DFT results

| formula | space group | case | measured | method | remark | result |
|---|---|---|---|---|---|---|
| wurtzite AlAs | P63mc | - | AlAs (F-43m): Knoop hardness 5 GPa, longitudinal speed of sound 5.7 km/s (approximate, derived from GaAs/AlAs superlattice line frequencies with elastic model, along growth axis, Raman folded acoustic phonons); AlAs (zincblende, F-43m): Poisson's ratio 0.26 | LDA | - | single-crystal elastic constant C33 154.8 GPa; single-crystal elastic constant C44 33.94 GPa; Poisson's ratio (Voigt–Reuss–Hill average) 0.265; Vickers hardness HV from an empirical formula 6.273 GPa; speed of sound (longitudinal, polycrystalline) 5.853 km/s; isotropic aggregate VS 3.310 km/s |
| half-Heusler BiNiY | - | - | - | PBEsol | - | volume 21.7 A^3/atom |
| hexagonal PbSc2CuO6 | #187 | - | - | MACE-MPA-0 (machine-learned potential) | - | ΔEf -2.11 eV atom⁻¹ |
| Ge2SSe | - | sheet, +1.2% biaxial strain in its plane | - | HSE06@PBE | - | calculated energy gap 1.87 eV |
| Zn5Mg3O8 | C2/m | at 1 GPa | - | rev-vdW-DF2 | - | calculated direct band gap 2.614 eV |
| monoclinic CuKH2O2 | #5 | at a pressure of 5 GPa | - | PBEsol | doubtful | reciprocal of the direction-averaged inverse hole effective mass 3.428 mₑ |
| trigonal Al2InAs3 | #156 | - | - | r2SCAN | - | isotropic aggregate VS 2.953 km/s; Debye temperature derived from elastic moduli 336.1 K |
| α-tantalum hemicarbide | - | -2.4% isotropic strain within the (0001) plane | - | PET-MAD-S 1.6 (machine-learned potential) | - | lowest zone-centre optic mode frequency (negative when imaginary) 117.5 cm-1 |
| ScLaSi2O7 | C2 | - | - | PBEsol | doubtful | reciprocal of the direction-averaged inverse hole effective mass 1.970 mₑ |
| hexagonal VInP2I2 | #187 | -0.5% isotropic strain within the (0001) plane | - | MS2 | - | density of states within about 0.2 eV of the Fermi energy 0.389 states/eV per atom |
| GeSi2C2Sn | P3m1 | - | - | SevenNet-0 (machine-learned potential) | - | volume 15.6 A^3/atom |
| hexagonal NbBiC2 | #186 | - | - | r²SCAN+D3(BJ) | - | reciprocal of the direction-averaged inverse hole effective mass 0.438 mₑ |
| TiHfCN | P4/mmm | - | - | PBE | - | density of states within about 0.2 eV of the Fermi energy 0.293 states/eV per atom; Fermi velocity averaged over the Fermi surface 6.691 10⁵ m/s; Voigt–Reuss–Hill shear modulus 188.9 GPa; aggregate Young's modulus Y (VRH) 455.6 GPa; single-crystal elastic constant C11 526.5 GPa; single-crystal elastic constant C12 166.0 GPa |
| WO2F2 | Pmc21 | -2% biaxial strain in the (100) plane | - | rev-vdW-DF2 | - | unit-cell edge length a 6.556 Å; b-axis lattice constant 3.809 Å; unit cell dimension c 7.549 Å; mass density 4.472 g/cm^3; average nearest-neighbor distance ⟨dNN⟩ 1.823 Å; minimum first-shell coordination distance d_min of W 1.782 Å |
| monoclinic CrV2Li3O6 | #12 | - | - | PBE+U | - | unit-cell edge length a 13.06 Å; b-axis lattice constant 2.968 Å; unit cell dimension c 5.950 Å; lattice parameter β (conventional cell) 103.7 degrees |
| orthorhombic GaAgCoSb | #31 | - | - | MACE-MPA-0 (machine-learned potential) | - | ΔEf 0.07 eV atom⁻¹ |